DFT results

| Crystal | Space group | expt. | Theory | E_f [eV per atom] |
|---|---|---|---|---|
| Rb3CuZrS4 | P2_1 | - | r²SCAN | -1.41 |
| CsAg3S2 | P-3m1 | - | r²SCAN | -0.53 |
| Li3BN2 | C2/m | Li3BN2 (P42/mnm): formation enthalpy -534 kJ/mol (give or take 0.029) | r²SCAN | -0.94 |
| LiCu3Se3 | R-3m | - | r2SCAN+rVV10 | -0.43 |
| MoMnSi | Cmcm | - | r²SCAN | -0.33 |
| TlScZrS6 | C2/m | - | r2SCAN+rVV10 | -1.32 |
| VFe4As4 | C2/m | - | GGA-PBEsol | -0.28 |
| Li2LaAs2 | P-3m1 | - | r²SCAN | -1.05 |